First-principles data

Within DFT (PBEsol), the (10-10) face of trigonal Ga2LaNi2Sc (P-3m1, No. 164) (3.7 Å thick film) is found to have a density of states within about 0.2 eV of the Fermi level of 0.967 states/eV per atom.
Within hybrid DFT (HSE06), Pb substituting for Si (site 2 of 4) in RuSi4P4 (P1) (1 in 16) is found to have a calculated widest gap near the Fermi level of 2.154 eV and a calculated gap between filled and empty levels of 2.154 eV. As measured, undoped RuSi4P4 (P1) has an optical gap of 1.9 eV (at an unstated temperature, by diffuse reflectance).